Calculated properties

When Pt2SmB2C (I4/mmm) (compare: mixture) is calculated with DFT-PBEsol (remark: 4f levels left out), the PBEsol equilibrium volume is 12.82 Å³ per atom and the energy of formation ΔE_f (GGA-PBEsol) is -0.652 eV/atom.
We ran DFT-PBEsol on RhKP (P4/nmm) (compare: mixture) and found that its PBEsol equilibrium volume is 26.09 Å³ per atom and its energy of formation ΔE_f (GGA-PBEsol) is -0.656 eV/atom.
When Ba2Pd2In (C2/c) (compare: mixture) is calculated with DFT-PBEsol, the PBEsol equilibrium volume is 26.95 Å³ per atom and the energy of formation ΔE_f (GGA-PBEsol) is -0.593 eV/atom.
Measurements on CuNdO2 (R-3m) find a volume of 16.99 Å³/atom (diffraction). When delafossite CuNdO2 (compare: mixture) is calculated with DFT-PBEsol (remark: 4f levels left out), the PBEsol equilibrium volume is 16.93 Å³ per atom and the energy of formation ΔE_f (GGA-PBEsol) is -2.236 eV/atom.
In the lab, SrO2 (I4/mmm) shows a volume of 13.76 Å³/atom (diffraction) and a formation enthalpy of -633.4 kJ/mol, or -2.188 eV/atom (298 K). When SrO2 (I4/mmm) (compare: structure) is calculated with DFT-PBEsol, the PBEsol equilibrium volume is 13.61 Å³ per atom and the energy of formation ΔE_f (GGA-PBEsol) is -1.974 eV/atom.
As measured, Ta3N5 (Cmcm) has a volume of 12.73 Å³/atom (diffraction) and a formation enthalpy of -849.8 kJ/mol (powder, high-temperature oxide melt drop solution calorimetry). When anosovite-type Ta3N5 (compare: mixture) is calculated with DFT-PBEsol, the PBEsol equilibrium volume is 12.67 Å³ per atom and the energy of formation ΔE_f (GGA-PBEsol) is -1.148 eV/atom.
When NiTiGe (Pnma) (compare: structure) is calculated with DFT-PBEsol, the PBEsol equilibrium volume is 13.49 Å³ per atom and the energy of formation ΔE_f (GGA-PBEsol) is -0.747 eV/atom.
When Ni3MgC (Pm-3m) (compare: mixture) is calculated with DFT-PBEsol, the PBEsol equilibrium volume is 10.73 Å³ per atom, the energy of formation ΔE_f (GGA-PBEsol) is -0.165 eV/atom and the highest PBEsol on-site magnetic moment is 0.00 μB.
We ran DFT-PBEsol on InNi4Nd (F-43m) (compare: mixture) (remark: 4f levels left out) and found that its PBEsol equilibrium volume is 14.53 Å³ per atom and its energy of formation ΔE_f (GGA-PBEsol) is -0.328 eV/atom.
When rocksalt SnAs (Fm-3m) (compare: structure) is calculated with DFT-PBEsol, the PBEsol equilibrium volume is 23.31 Å³ per atom and the energy of formation ΔE_f (GGA-PBEsol) is -0.087 eV/atom.
We ran DFT-PBEsol on Rh3Ge7 (Im-3m) (compare: mixture) and found that its PBEsol equilibrium volume is 16.13 Å³ per atom and its energy of formation ΔE_f (GGA-PBEsol) is -0.380 eV/atom.
When ZnTi2N MAX phase (compare: structure) is calculated with DFT-PBEsol, the PBEsol equilibrium volume is 12.75 Å³ per atom and the energy of formation ΔE_f (GGA-PBEsol) is -1.137 eV/atom.
When La3Mg3Ni2Au (P-62m) (compare: mixture) is calculated with DFT-PBEsol, the PBEsol equilibrium volume is 22.31 Å³ per atom and the energy of formation ΔE_f (GGA-PBEsol) is -0.370 eV/atom.
We ran DFT-PBEsol on Pt3P2 (Ibam) (compare: mixture) and found that its PBEsol equilibrium volume is 15.21 Å³ per atom and its energy of formation ΔE_f (GGA-PBEsol) is -0.444 eV/atom.
We ran DFT-PBEsol on Nb5TiB6S6 (P31m) (compare: mixture) and found that its PBEsol equilibrium volume is 13.86 Å³ per atom and its energy of formation ΔE_f (GGA-PBEsol) is -1.049 eV/atom.
We ran DFT-PBEsol on InBeF3 (Pnma) (compare: mixture) and found that its PBEsol equilibrium volume is 15.16 Å³ per atom and its energy of formation ΔE_f (GGA-PBEsol) is -2.592 eV/atom.
Experiment gives IrNbGe (Pnma) a volume of 15.52 Å³/atom (diffraction). We ran DFT-PBEsol on IrNbGe (Pnma) (compare: structure) and found that its PBEsol equilibrium volume is 15.36 Å³ per atom and its energy of formation ΔE_f (GGA-PBEsol) is -0.575 eV/atom.
As measured, VNa3O4 (phase not stated) has a formation enthalpy of -1768 kJ/mol (298 K). When VNa3O4 (Pnma) (compare: structure) is calculated with DFT-PBEsol, the PBEsol equilibrium volume is 12.53 Å³ per atom and the energy of formation ΔE_f (GGA-PBEsol) is -2.152 eV/atom.
Experimentally, VOF3 (P21/c) has a volume of 13.02 Å³/atom (183 K, diffraction). When VOF3 (Cc) (compare: structure) is calculated with DFT-PBEsol, the PBEsol equilibrium volume is 20.31 Å³ per atom and the energy of formation ΔE_f (GGA-PBEsol) is -2.652 eV/atom.
We ran DFT-PBEsol on MnMo2B4 (Immm) (compare: mixture) and found that its PBEsol equilibrium volume is 9.06 Å³ per atom, its energy of formation ΔE_f (GGA-PBEsol) is -0.386 eV/atom and its highest PBEsol on-site magnetic moment is 1.89 μB.
We ran DFT-PBEsol on InNiLa (P-62m) (compare: structure) and found that its PBEsol equilibrium volume is 21.53 Å³ per atom and its energy of formation ΔE_f (GGA-PBEsol) is -0.478 eV/atom.
Measurements on RuSi (phase not stated) find a formation enthalpy of -67 kJ/mol, or -0.347 eV/atom (298 K). When B2 RuSi (compare: structure) is calculated with DFT-PBEsol, the PBEsol equilibrium volume is 12.32 Å³ per atom and the energy of formation ΔE_f (GGA-PBEsol) is -0.716 eV/atom.